Calculated properties

InGa₅N₅As (P3m1) | GGA-PBEsol | volume: 14 Å³ per atom
WN (Pm-3m) | optPBE-vdW | volume: 12 Å³ per atom [experiment: WN (P-6m2): volume = 10.23 Å³/atom (diffraction)]
In₄SSeTe₄ (Pm) | BEEF-vdW | volume: 32 Å³ per atom
AgAlSeS (I2₁2₁2₁) | r²SCAN | volume: 23 Å³ per atom
ScPdAg (I4mm) | HSE | volume: 18 Å³ per atom
In₄N₂PAs (Pmm2) | GGA-PBEsol | volume: 21 Å³ per atom
Ga₃NPSb (P3m1), pressurized to 4 GPa | GGA-PBEsol | volume: 19 Å³ per atom
Hf2Zr3Zn (P4/mmm) | MS-B86bl | volume: 21 Å³ per atom
MgZnO2 (P-6m2), at 8 GPa | SevenNet-l3i5+D3(BJ) (machine-learned potential) | volume: 11 Å³ per atom
CrB-type NbB | HSE | volume: 11 Å³ per atom [experiment: volume = 11.39 Å³/atom (diffraction)]
Zr2SnS5Se (P3m1) | rVV10 | volume: 24 Å³ per atom
Sr₂CuPbTe₄ (P2/m) | r²SCAN | volume: 34 Å³ per atom
ScInN₂ (I4₁/amd), biaxial ε∥ = -0.75%, (001) plane | PET-MAD-S 1.6+D3(BJ) (machine-learned potential) | volume: 12 Å³ per atom
Ba2BiNbO6 (C2/m) | HSE | volume: 16 Å³ per atom
Bi₃SbTe₄I₄ (P3m1) | r2SCAN+D3(BJ) | volume: 38 Å³ per atom
HfZrIn (P4/nmm) | r²SCAN | volume: 23 Å³ per atom
LiGaS2 (P-4m2) | PET-MAD-S 1.6+D3(BJ) (machine-learned potential) | volume: 19 Å³ per atom [experiment: LiGaS2 (Pna21): volume = 19.90 Å³/atom (diffraction)]
Sc6CuAuIn4 (I4/mmm), -3% biaxial strain in the (001) plane | HSE | volume: 21 Å³ per atom
hexagonal GaN | HSE | volume: 11 Å³ per atom [experiment: volume = 11.52 Å³/atom (diffraction)]
MgHg₄S₄Se (R3m), biaxial ε∥ = -1.6%, (0001) plane | HSE | volume: 26 Å³ per atom
B₂PSb (R3m) | r²SCAN | volume: 15 Å³ per atom
IrSi₂ (Fm-3m) | r²SCAN | volume: 15 Å³ per atom
BaSrBi₁₀ (C2/m) | PET-OMat-S (machine-learned potential) (remark: doubtful: it relaxed to a cell whose proportions differ from the given one's by over 8%) | volume: 35 Å³ per atom
MnCoF6 (R-3) | r²SCAN (remark: not the ground state) | volume: 12 Å³ per atom